DFT-PBEsol gives BaSc2AgZn (I4mm) (remark: without LO-TO splitting) a highest optical phonon frequency at Γ of 191 cm^-1.
BEEF-vdW predicts that rhombohedral Pb2NaKBr6 (R3) has a hole effective mass m_h* harmonically averaged over directions of 0.669 m_e.
DFT-r2SCAN gives orthorhombic GaW (Cmcm) a calculated band-gap energy of 0.00 eV.
SevenNet-l3i5 (machine-learned potential) gives tetragonal RhPd2Fe (I-4m2) (under 4 GPa pressure) a lowest zone-centre optic mode frequency (negative when imaginary) of -41.91 cm^-1.
PET-MAD-S 1.6 (machine-learned potential) gives rhombohedral AuAg3Se2 (R32) a C44 of 3.23 GPa, a Poisson's ratio from the Hill-averaged bulk and shear moduli of 0.429, a longitudinal acoustic velocity (polycrystalline average) of 2.673 km/s, an isotropic aggregate V_S of 0.940 km/s and a Debye temperature derived from elastic moduli of 112.8 K.
DFT-r2SCAN gives tetragonal GeO2 (uniaxial strain ∥ [110]: +1%) a lowest zone-centre optic mode frequency (negative when imaginary) of 168.8 cm^-1, an orientationally averaged electronic relative permittivity ε_r,∞ of 4.022 and a direction-averaged n(0) of 2.006. Measurements on unstrained GeO2 (P42/mnm) find an electronic permittivity of 4.4 (along c). Measurements on unstrained GeO2 (tetragonal, rutile, P42/mnm) find a refractive index of 2.05.
WC predicts that rhombohedral NbCsO3 (R3m) (remark: without LO-TO splitting) has a highest optical phonon frequency at Γ of 637 cm^-1.
PBEsol+D3(BJ) gives tetragonal Na2KSbO4 (I-42m) a mean atomic volume of 15.4 Å^3/atom.